When BiLiCa (#139) is calculated with HSE06 hybrid DFT, the volume per atom is 27.8 A^3/atom.
Measurements on Pt3In (Pm-3m) find a volume of 15.86 Å³/atom (diffraction). When Pt3In (Cmmm) is calculated with DFT (PBEsol), the volume per atom is 16.0 A^3/atom.
When AlLuLi₂O₄ (#121) is calculated with DFT-LDA, the volume per atom is 9.7 A^3/atom.
When Cd₄HgSSe₄ (#160) is calculated with optB88-vdW, the volume per atom is 29.1 A^3/atom.
We ran HSE06+D3 on Zr3S2Se4 (R3) (+1% uniaxial strain along [0001]) and found that its volume per atom is 25.3 A^3/atom.
When In7PAs6 (R3m) (+1% uniaxial strain along [11-20]) is calculated with HISS, the volume per atom is 27.6 A^3/atom.
Experimentally, CdTe (F-43m) has a volume of 34.01 Å³/atom (diffraction). We ran DFT-LDA on cinnabar-type cadmium telluride and found that its volume per atom is 29.2 A^3/atom.
We ran SevenNet-0 (machine-learned potential) on AuMoZrHf (#99) (remark: doubtful: it relaxed to a cell whose proportions differ from the given one's by over 8%) and found that its volume per atom is 19.5 A^3/atom.
When RhSrAs (#194) is calculated with r2SCAN meta-GGA, the volume per atom is 23.1 A^3/atom.
When Ag₄Ge₂S₂Te₃Se (#1) is calculated with HISS, the volume per atom is 27.0 A^3/atom.
When GaMnSi (#139) is calculated with HISS, the volume per atom is 12.9 A^3/atom.
Measurements on AgPt3 (Pm-3m) find a volume of 14.83 Å³/atom (diffraction). We ran LAK on L1₂-ordered AgPt₃ and found that its volume per atom is 16.6 A^3/atom.